Computed values

At the vdW-DF3-opt2 level, rhombohedral Sb2Te3 (space group R-3m) shows a shear modulus of a randomly oriented polycrystal of 22.8 GPa, a Young's modulus (isotropic average) of 56.6 GPa, a polycrystalline Poisson's ratio ν of 0.239, a c11 of 76.2 GPa, a c12 of 18.3 GPa and a c13 of 24.9 GPa. Experimentally, it has a shear modulus of 18 GPa (polycrystal, 300 K, resonant ultrasound) and a Young's modulus of 45 GPa (polycrystal, 300 K, resonant ultrasound). At the DFT (PBE) level, tetragonal UAs2 (space group No. 129) shows a spin magnetic moment of U of 1.48 μB. Experimentally, it has an ordered moment of 1.6 μB (for U, 4.2 K). According to revPBE, CdI2-type TiTe2 (remark: it relaxed far from the starting structure) has a lattice parameter along the a axis of 3.796 Å and a length of lattice vector c of 10.017 Å. When TiTe2 (P-3m1) is measured, a = 3.77, c = 6.49 Å (hexagonal). According to HSE06+D3, monoclinic SmNaP2S6 (space group No. 14) has an E_form of -1.11 eV atom⁻¹. At the r2SCAN+rVV10 level, cubic V2MnO4 (space group No. 227) shows a lattice parameter along the a axis of 8.444 Å. In the lab, it shows a = 8.52 Å (cubic spinel, 298 K). According to vdW-DF3-opt2, half-Heusler SnIrMn has a lattice parameter along the a axis of 6.100 Å. Experimentally, it has a = 6.182 Å (diffraction). According to B3LYP, K2CuGa3Se6 (space group C2/c) has an E_form of -0.98 eV atom⁻¹. At the r2SCANh level, tetragonal Cu2SrO2 (space group No. 141) shows a computed band gap Eg of 2.91 eV. In experiments on Cu2SrO2 (I41/amd), the band gap is 3.2 eV (p-type). According to r2SCAN meta-GGA, Cu2ZnSnSe4 (space group I-42m) has a mean atomic volume of 23.1 A^3/atom. As measured, it has a volume of 22.93 Å³/atom (diffraction). According to RPBE, orthorhombic Cs2SO4 (space group No. 62) (remark: without LO-TO splitting) has a highest Γ-point phonon frequency of 1067 cm^-1. According to r2SCAN+U, NaCrSi2O6 (space group C2/c) has a lattice parameter along the a axis of 9.593 Å, a cell length b of 8.714 Å, a length of lattice vector c of 5.280 Å and an interaxial angle β of 107.68 deg. When it is measured, a = 9.572, b = 8.709, c = 5.268 Å (single crystal, single-crystal X-ray diffraction, on the paper's own axes). According to DFT (PBE), monoclinic Rb4GeP4S12 (space group No. 15) has a lattice parameter along the a axis of 12.920 Å, a cell length b of 8.405 Å, a length of lattice vector c of 24.288 Å and an interaxial angle β of 101.82 deg. At the DFT (PBEsol) level, B11 TiAg (space group P4/nmm) shows a lattice parameter along the a axis of 2.874 Å and a length of lattice vector c of 8.045 Å. Experimentally, it has a = 4.11 Å (tP4). At the DFT (PBE) level, CsNO3 (space group P31) shows a lattice parameter along the a axis of 11.206 Å and a length of lattice vector c of 7.917 Å. Experimentally, it has a = 10.95, c = 7.8 Å (diffraction). According to PBE0, cubic BeTe (space group No. 216) has a bulk elastic modulus of 61 GPa. In experiments on BeTe (F-43m), the bulk modulus is 66.8 GPa (zinc blende (B3), powder, 300 K). According to BEEF-vdW, orthorhombic ScPrO3 has an E_form of -3.51 eV atom⁻¹.